Simulation summary

| Compound | Space group | Functional | Result | experimental value |
|---|---|---|---|---|
| CaGeO3 | C2/c | DFT (r2SCAN) | shear modulus 41 GPa; Young's modulus 108 GPa | CaGeO3 (Pnma): shear modulus 109.5 GPa (ultrasonic interferometry with synchrotron X-rays) |
| Ra3SiO | No. 62 | r²SCAN+rVV10 | energy of formation -1.25 eV/atom | - |
| ThHfO4 | No. 15 | DFT (r2SCAN) | energy of formation -3.95 eV/atom | - |
| Y8Bi5Ge3Te24 | No. 8 | r²SCAN+rVV10 | calculated band gap 0.00 eV | - |